Computed values

trigonal Ti₂SnO₆ in P3̄1m | r²SCAN+U+rVV10 | net spin moment: 0.00 μ_B/atom
orthorhombic Ta₃O₈ in Pmma | r²SCANh | calculated electronic band gap: 0.00 eV
hexagonal MnPdGe in P6̄2m | DFT-r2SCAN | formation enthalpy: -0.40 eV atom⁻¹
In2AlSb3 in Imm2 | r²SCAN+rVV10 | calculated electronic band gap: 0.71 eV
orthorhombic AgCuS in Cmcm | DFT-HSE06 (remark: relaxed again to a volume 8% larger than its try's) | B (HSE06): 40.6 GPa | shear modulus (HSE06): 15 GPa | HSE06 Young's modulus: 39 GPa
tetragonal Sr₃Ni₂H₉ in I4/mmm | DFT-r2SCAN | first-stage gravimetric H₂ release capacity: 0.09 %
orthorhombic Pd₆Au₅Ge in Immm, (012) face | DFT-r2SCAN | WF: 4.90 eV
rhombohedral SnV₆O₁₂ in R3̄ | r²SCAN+U | volumetric mass density: 5.36 g/cm3 | energy relative to the most stable decomposition products: 61 meV atom⁻¹ | total density of states (TDOS) at E_F: 0.25 per eV per atom
orthorhombic CsS₄ in Pbcm | DFT-HSE06 | calculated electronic band gap: 2.17 eV
RaBa3N2F2 in Cm | DFT-r2SCAN | shear modulus of elasticity: 23 GPa | modulus of elasticity: 59 GPa
Na2BeSe2 in Ibam | DFT-r2SCAN | volumetric mass density: 3.36 g/cm3 | energy relative to the most stable decomposition products: -21 meV atom⁻¹ | atomisation energy per atom: 3.36 eV atom⁻¹
monoclinic AgGaSeS in Cc | DFT-HSE06 | calculated E_g (direct): 1.80 eV | calculated electronic band gap E_g with SOC included: 1.78 eV; vs measured: AgGaSeS (alloy, I-42d): band gap = 2.33 eV (nanostructure, UV-vis absorption edge extrapolation)
monoclinic Sr₂O(CN₂) in C2/c | DFT-HSE06 | calculated electronic band gap: 4.44 eV
half-Heusler YNiSb | DFT-HSE06 | calculated E_g (direct): 1.50 eV
tetragonal BaAg₂SiS₄ in I4̄2m | DFT-HSE06 | calculated electronic band gap: 2.02 eV; vs measured: band gap = 2.2 eV (powder, diffuse reflectance)
orthorhombic CaNiC₂ in Amm2 | DFT-r2SCAN | net spin moment: 0.00 μ_B/atom
hexagonal ZrTiB₄ in P6/mmm | DFT-r2SCAN | formation enthalpy: -1.07 eV atom⁻¹
hexagonal Ca₅Sb₃ in P6₃/mcm, (112̄2) face | DFT-PBEsol | surface energy per unit area: 0.67 J/m^2
Sc5Ru4Pb in P4/mmm | DFT-r2SCAN | net spin moment: 0.00 μ_B/atom
monoclinic Fe₂Co₅ in C2/m | DFT-r2SCAN | maximum on-site magnetic moment: 3.00 Bohr magnetons | saturation magnetic polarisation J_s: 2.26 T | magnitude of the spin polarisation of the Fermi-level density of states: 62 % | min(E_non-FM) − E_FM: 165 meV per magnetic atom
HfZr3Se6 in C2/m, (131) surface | DFT-r2SCAN | WF: 3.85 eV
monoclinic La₂Rh₂Sn in C2/c, (101) face | DFT-r2SCAN | surface energy per unit area: 0.93 J/m^2
hexagonal TiCrAs in P6̄2m, (112̄2) face | DFT-r2SCAN | surface energy per unit area: 1.62 J/m^2
orthorhombic Cd₂ZnS₃ in Imm2 | DFT-r2SCAN | V/N: 23.3 Å³/atom
tetragonal La₈CdSn₅ in I4̄ | r²SCAN+rVV10 | net spin moment: 0.00 μ_B/atom
V5Te4 in C2/m | DFT-r2SCAN | bulk elastic modulus: 50 GPa
LaPt2GaSi in P4/nmm, (211) surface | DFT-r2SCAN | WF: 3.65 eV
CrVO4-type VPO₄ in Cmcm | DFT-r2SCAN | bulk elastic modulus: 119 GPa
hexagonal Ca₃AsP₂ in P6̄2m | DFT-r2SCAN | bulk elastic modulus: 54 GPa
Ho2O2Te in I4/mmm, (001) surface | DFT-r2SCAN (remark: 4f levels left out) | IP: 6.13 eV
orthorhombic Rb₇NbAs₄ in Pmn2₁ | r²SCAN+rVV10 | volumetric mass density: 3.87 g/cm3 | energy relative to the most stable decomposition products: -28 meV atom⁻¹ | atomisation energy per atom: 2.67 eV atom⁻¹
MoRu7 in P-6m2 | DFT-r2SCAN | bulk elastic modulus: 329 GPa